First-principles data

- Co6Nb4Ta3 (R-3m), (0001) biaxial strain, ε = +1.5%: r²SCAN density of states within about 0.4 eV of the Fermi energy 0.975 states/eV per atom, strain energy per atom 7.294 meV atom⁻¹, average in-plane normal stress (+ tensile, − compressive) 5.739 GPa
- C4H10F4SnS2 (P21/c): r2SCAN+rVV10+SOC calculated energy gap 4.67 eV
- silver indium ditelluride (AgInTe2) (P21): B1WC calculated energy gap 0.72 eV; vs experiment: AgInTe2 (I-42d): band gap = 0.99 eV (300 K, indirect, absorption)
- Ag3Pt (Pm-3m), pressure: 12 GPa: WC calculated energy gap 0.00 eV
- In7P2AsSb4 (R3m): PET-OMAD-S (machine-learned potential) volume 30.9 Å3/atom
- Al6CuIr2Ni (Amm2): r²SCAN optical reflectivity at a wavelength of 589 nm 42.31 %, refractive index at 589 nm 3.038, k (589 nm) 2.181, refractive index at 193 nm 1.929, k (193 nm) 2.384
- sulphur (S) (C2/c), pressure: 1.5 GPa: LC-ωPBE calculated direct band gap 7.854 eV
- Co3Ru3TiW (P-4m2): r²SCAN volume 12.7 Å3/atom
- O7Sc2Sn2 (C2/m): LAK CBM effective mass 0.47 m_e
- Cs2F5In (P4/mmm), (001) biaxial strain, ε = +1.5%: r²SCAN calculated direct band gap 5.884 eV
- C12H24MnN6O2S4 (P21/c), pressure: 4 GPa: r2SCAN+rVV10 largest atomic spin magnetic moment 4.254 Bohr magnetons
- C6H12N2O8 (P-1), pressure: 4 GPa: r2SCAN+D3(BJ)-ATM (remark: doubtful) CBM effective mass 4.21 m_e
- Rh4Ni5 (I4/mmm): PET-OMat-S (machine-learned potential) lowest zone-centre optic mode frequency (negative when imaginary) 142.2 cm^-1
- carbon dioxide (CO2) (P42/mnm): r2SCAN+D3(BJ) incompressibility 9 GPa; vs experiment: CO2 (I, Pa-3): bulk modulus = 6 GPa (high-pressure phase, zero-pressure value)
- CsHgKPb (Ama2): HSE06 volume 44.9 Å3/atom
- C2Cl4N3P (Cmcm), pressure: 6 GPa: evGW0@PBEsol calculated energy gap 5.50 eV
- Cd2S2Se3TeZn4 (Cm): r²SCAN direction-averaged hole mass mh (harmonic mean) 0.299 m_e
- GeIn2O6Pt (R3), under uniaxial strain of +3.6% in the [0001] direction, other dimensions fixed: r2SCAN+D3(BJ) strain energy per atom 9.640 meV atom⁻¹, σ_uniaxial (tensile > 0) 7.218 GPa
- brownmillerite Fe2O5Sr2 (Pbcm), under uniaxial strain of +1.6% in the [010] direction, other dimensions fixed: PBEsol density of states within about 0.4 eV of the Fermi energy 0.433 states/eV per atom, spin polarisation near the Fermi level -37.57 %, largest atomic spin magnetic moment 3.427 Bohr magnetons, strain energy per atom 1.408 meV atom⁻¹, σ_uniaxial (tensile > 0) 2.236 GPa; vs experiment: unstrained Fe2O5Sr2 (Pnma): ordered moment = 4.5 μB (for Fe, 77 K)
- CaGeZn (P63/mmc): HSE06 density of states within about 0.2 eV of the Fermi energy 0.122 states/eV per atom
- Co4CuTi3 (R-3m): PET-OMat-S (machine-learned potential) formation enthalpy -0.34 eV/atom
- B2CoFe (Amm2): optB86b-vdW (remark: doubtful: it includes the strain energy of another functional's geometry) formation enthalpy -0.39 eV/atom
- Ge2Pb2Si (Cm): PET-OMAD-S (machine-learned potential) volume 28.5 Å3/atom
- GeH3BrClF (Pnma): HSE06+D3(BJ) calculated direct band gap 4.043 eV, direction-averaged hole mass mh (harmonic mean) 2.696 m_e
- BrIKRb (P4/mmm), (110) biaxial strain, ε = -0.8%: PBEsol static k value 6.5
- BaTa2S6 (C2/m), -1% biaxial strain in the (100) plane: r²SCAN volume 26.7 Å3/atom
- Ag2CrPd9 (P4/mmm), AFM, alternating (100) planes: r²SCAN density of states within about 0.4 eV of the Fermi energy 1.057 states/eV per atom, largest atomic spin magnetic moment 3.426 Bohr magnetons, total energy with respect to the ferromagnetically initialized calculation -30.42 meV per Cr atom
- Au4BiSbSn2 (I-4m2): PBEsol volume 23.2 Å3/atom
- Hf5In3 (Cmmm): HSE06 calculated energy gap 0.00 eV
- GeHfS4 (I41/a): HSE06 calculated direct band gap 1.441 eV
- bismuth monotelluride (BiTe) (Fm-3m), (001) biaxial strain, ε = -0.75%: r2SCAN+D3(BJ) volume 32.7 Å3/atom; vs experiment: unstrained BiTe (Fm-3m): volume = 33.85 Å³/atom (diffraction)
- MgHg5Te6 (P3m1), +0.5% uniaxial strain along [11-20]: HSE06 calculated energy gap 0.23 eV